First-principles data

rock-salt LaTe (space group Fm-3m); r²SCAN, from the optical spectrum; ωp,intra: 4.96 eV
Ru4Al3B2 (ruthenium aluminum boride) (space group P4/mmm); r²SCAN, from the optical spectrum; ωp,intra: 3.36 eV
MnFe4SiB2 (space group I4/mcm); r²SCAN, from the optical spectrum; ωp,intra: 3.56 eV
W5Ge3 (tungsten germanide) (space group I4/mcm); r²SCAN, from the optical spectrum; ωp,intra: 3.33 eV
La2Co2Cl (lanthanum cobalt chloride) (space group P-6m2); r²SCAN, from the optical spectrum; ωp,intra: 2.16 eV
Pd5InAl2 intermetallic (space group I4/mmm); r²SCAN, from the optical spectrum; ωp,intra: 6.12 eV
ordered SiTe0.5Se0.5 (space group Pm), wavelength: 633, thickness: 10; PBEsol, from the optical spectrum; ωp,intra: 2.11 eV
2H-TaSe2 (space group P63/mmc); r²SCAN, from the optical spectrum; ωp,intra: 2.80 eV; vs experiment: plasma energy 0.746 eV (single crystal, along c, polarised reflectivity)
Hf5Sn4 intermetallic (space group P63/mcm); r²SCAN+rVV10, from the optical spectrum; ωp,intra: 3.15 eV
TaNb2Au intermetallic (space group P42/mmc); r²SCAN, from the optical spectrum; ωp,intra: 3.65 eV
La5GaSn2 intermetallic (space group I4/mcm); r²SCAN, from the optical spectrum; ωp,intra: 1.72 eV
CaAu2 intermetallic (space group Imma); r²SCAN+rVV10, from the optical spectrum; ωp,intra: 5.37 eV
CaCu3Mn2Ru2O12 (space group C2/m); r²SCAN, from the optical spectrum; ωp,intra: 1.63 eV
Pd21Ge8 (space group I41/a); r²SCAN+rVV10, from the optical spectrum; ωp,intra: 2.24 eV
TiW (space group Cmmm), wavelength: 555, thickness: 200; PBEsol, from the optical spectrum; ωp,intra: 7.10 eV
Fe5CoGa2 intermetallic (space group Pbam); r²SCAN, from the optical spectrum; ωp,intra: 4.09 eV
Zr3N2 (zirconium nitride) (space group R-3c); r²SCAN, from the optical spectrum; ωp,intra: 3.07 eV
YCuSn2 intermetallic (space group P4/nmm); r²SCAN, from the optical spectrum; ωp,intra: 4.94 eV
Sr2InGe (strontium indium germanide) (space group P21/m); r²SCAN, from the optical spectrum; ωp,intra: 2.03 eV
LaMnSi (lanthanum manganese silicide) (space group P4/nmm); r²SCAN, from the optical spectrum; ωp,intra: 1.31 eV
Th3In intermetallic (space group Pm-3m); r²SCAN, from the optical spectrum; ωp,intra: 4.31 eV
Sc2OsPb intermetallic (space group Fm-3m); r²SCAN, from the optical spectrum; ωp,intra: 3.87 eV
HfZr2Ge2 (hafnium zirconium germanide) (space group P4/mbm); r²SCAN, from the optical spectrum; ωp,intra: 3.24 eV
Sm2Co3Ga9 (space group Cmcm); r²SCAN, from the optical spectrum; ωp,intra: 2.81 eV
NaIn2Ga intermetallic (space group Pnma); r²SCAN+rVV10, from the optical spectrum; ωp,intra: 4.24 eV
La4Al3O10 (lanthanum aluminum oxide) (space group I4/mmm); r²SCAN+rVV10, from the optical spectrum; ωp,intra: 1.62 eV
SrGa2 intermetallic (space group P6/mmm); r²SCAN, from the optical spectrum; ωp,intra: 3.90 eV
In4AsSe3 (space group I4/mmm); r²SCAN+rVV10, from the optical spectrum; ωp,intra: 6.30 eV
Cu5Zn8 intermetallic (space group I-43m); r²SCAN, from the optical spectrum; ωp,intra: 6.11 eV
rhombohedral AgSbTe2; r²SCAN+rVV10, from the optical spectrum; ωp,intra: 2.78 eV
Co2ZnSi (cobalt zinc silicide) (space group Fm-3m); r²SCAN, from the optical spectrum; ωp,intra: 4.72 eV
Ni3Cu13 intermetallic (space group Amm2); r²SCAN, from the optical spectrum; ωp,intra: 5.92 eV